DFT results

With DFT-HSE06, we obtain for orthorhombic SnSi2Ge3 (No. 31) a theoretical smallest direct gap of 0.596 eV.

With DFT-PBE, we obtain for a (0 1 0)-oriented surface of monoclinic SnMgO2 (No. 11) (7.0-Å-thick slab) a theoretical smallest direct gap of 1.724 eV.

Calculations on a (11-20)-oriented surface of rhombohedral ordered AlP0.5As0.5 (No. 160) (6.0-Å-thick slab) with HSEsol yield a theoretical smallest direct gap of 0.950 eV.

Calculations on monoclinic In4Te2SeS (No. 8) with PBEsol+D3 yield a theoretical smallest direct gap of 0.222 eV.

With DFT-PBEsol, we obtain for a (0 0 1)-oriented surface of baddeleyite-type TaNO (7.7-Å-thick slab) a theoretical smallest direct gap of 1.989 eV. In experiments on bulk TaNO (P21/c), the smallest direct gap is 2.67 eV (powder, optical).

With DFT-HSE06, we obtain for a 2D form of orthorhombic ordered W0.25Mo0.75O3 (No. 38) (1-layer) a theoretical smallest direct gap of 1.979 eV.

Calculations on a (11-20)-oriented surface of rhombohedral ordered AlP0.5Sb0.5 (No. 160) (10.3-Å-thick slab) with DFT-HSE06 yield a theoretical smallest direct gap of 1.412 eV.

With DFT-r2SCAN, we obtain for a (0 0 1)-oriented surface of orthorhombic NbTaSc2O8 (No. 71) (6.8-Å-thick slab) a theoretical smallest direct gap of 3.691 eV.

Calculations on a (1 0 0)-oriented surface of tetragonal AlGa2As2Sb (No. 119) (8.4-Å-thick slab) with HSE06@PBE yield a theoretical smallest direct gap of 1.395 eV.

With DFT-HSE06, we obtain for the (11-20) surface of InGa3As2Sb2 (P3m1) (10.7 Å film) a theoretical smallest direct gap of 1.182 eV.

With PBE0@PBE, we obtain for a (1 0 0)-oriented surface of orthorhombic ordered Sn0.5Si0.5O2 (No. 31) (5.9-Å-thick slab) a theoretical smallest direct gap of 3.880 eV.

With DFT-PBEsol, we obtain for a (1 0 0)-oriented surface of alpha-PbO2-type germanium oxide (No. 60) (6.5-Å-thick slab) a theoretical smallest direct gap of 2.097 eV. As measured, bulk GeO2 (rutile, P42/mnm) has a band gap of 4.68 eV (10 K, optical absorption).